According to PBEsol+U, the (11-20) rhombohedral CrNaSe2 surface (space group R3m) (9.3-Å-thick slab) has a maximum site-projected spin moment of 3.545 μ_B.

According to r²SCAN, Ir replacing Ge in tetragonal GeS2 (space group I-42d) (site fraction 1/10) has a net magnetic moment of the simulation cell (spin only) of 1 μ_B and a maximum site-projected spin moment of 0.410 μ_B.

According to r²SCAN, tetragonal Ag2YbSi2 (space group I4/mmm) (remark: doubtful: the average over energy may be far from the value at the Fermi level itself, and can even change the other way) has a density of electronic states g(E) within roughly 0.4 eV on either side of the Fermi level of 2.320 states/eV per atom.

At the HISS level, PdNb2TeSe5 (space group Cm) shows a density of electronic states g(E) within roughly 0.4 eV on either side of the Fermi level of 0.112 states/eV per atom.

According to r²SCAN, the (11-20) surface of SrZnOTe (space group P63mc) (8.3 Å film) has a CBM depth below vacuum of 1.96 eV.

At the r²SCAN level, the (11-20) hexagonal MoW2TaN4 surface (space group P-6m2) (4.3-Å-thick slab) shows a vacuum work function of 4.09 eV.

At the sX-LDA level, the (11-20) trigonal Pb2SrTe3 surface (space group P-3m1) (9.2-Å-thick slab) shows a theoretical energy band gap of 1.72 eV.

At the HSE06+D3(BJ) level, Br substituting for Se (site 2 of 5) in Hf5S3Se5Te2 (space group P3m1) (1 in 15) shows a substitution energy E_sub of 0.10 eV.

Experiment gives bulk LaSeF (P63/mmc) a band gap of 2.81 eV (powder, diffuse reflectance). According to HSE, the (11-20) hexagonal LaSeF surface (space group P63/mmc) (8.4-Å-thick slab) has a theoretical energy band gap of 3.01 eV.

According to GGA-PBEsol, Bi6TeO12 (space group R-3) has a c13 of 71.98 GPa, a c33 of 210.3 GPa, a c44 of 27.70 GPa and a ν_VRH of 0.365.

According to rSCAN, rhombohedral GaTa2C (space group R3m) (remark: doubtful: it includes the strain energy of another functional's geometry) has a ΔHf of -0.63 eV atom⁻¹.

At the MS1 level, K substituting for Ba (site 2 of 2) in Ba3ZrFe2O9 (space group P-3m1) (1 in 9) (remark: doubtful: it includes the strain energy of another functional's geometry) shows a substitution energy E_sub of 1.40 eV.

According to r2SCAN+D3(BJ)-ATM, the (010) monoclinic AgH3NBr surface (space group P21/m) (5.9-Å-thick slab) has a surface energy of 0.20 J m-2.

According to r²SCAN, Bi replacing Si in monoclinic MoCaSiO5 (space group C2/c) (site fraction 1/4) has a net magnetic moment of the simulation cell (spin only) of 7 μ_B and a maximum site-projected spin moment of 1.111 μ_B.

According to r²SCAN, Fe replacing Nb in A15 AlNb3 (site fraction 1/24) has a density of electronic states g(E) within roughly 0.4 eV on either side of the Fermi level of 1.127 states/eV per atom.

According to rVV10, a neutral Te interstitial in WMo3S7Te (space group Pm) (24-atom cell) (remark: doubtful: the cells may differ in a second way, such as a distortion that only some of them made, so their differences needn't come from the stated change) has a theoretical maximum bandgap in the neighbourhood of the Fermi energy of 0.213 eV and a theoretical ε(lowest unoccupied) − ε(highest occupied) of 0.213 eV.

According to r2SCAN+D3(BJ)-ATM, the (11-20) surface of MgCd2Zn2Se5 (space group R3m) (4.1 Å film) has a surface energy of 0.42 J m-2.

According to GGA-PBEsol, orthorhombic CaBa3Te3Se (space group Amm2) has a direction-averaged hole mass mh (harmonic mean) of 0.361 m_0 and a ΔE_mix vs. Cmmm Ba3CaSe4 and Cmmm Ba3CaTe4 of 21.35 meV atom⁻¹.

According to RS-DDH, orthorhombic ZnCd3SSe3 (space group Amm2) has a theoretical maximum bandgap in the neighbourhood of the Fermi energy of 1.841 eV and a theoretical ε(lowest unoccupied) − ε(highest occupied) of 1.841 eV.

According to optB88-vdW, trigonal In4Ag2Au3 (space group P3m1) has a density of electronic states g(E) within roughly 0.4 eV on either side of the Fermi level of 0.356 states/eV per atom.

According to optB86b-vdW, a neutral Ti vacancy (site 4 of 4) in Ti4WAl2C3 (space group R3m) (40-atom cell) has a density of electronic states g(E) within roughly 0.4 eV on either side of the Fermi level of 0.403 states/eV per atom.

At the HSE level, the (110) monoclinic Y6AsN2S2 surface (space group C2/m) (5.3-Å-thick slab) shows a theoretical energy band gap of 0.00 eV.

At the MACE-MPA-0 (machine-learned potential) level, hexagonal Cu3Co2Zr3 (space group P-62m) shows a V/N of 16.0 Å^3/atom.

At the r2SCAN+SOC level, the (001) orthorhombic Pt5RhTa6 surface (space group Immm) (17.8-Å-thick slab) shows a density of electronic states g(E) within roughly 0.2 eV on either side of the Fermi level of 0.675 states/eV per atom.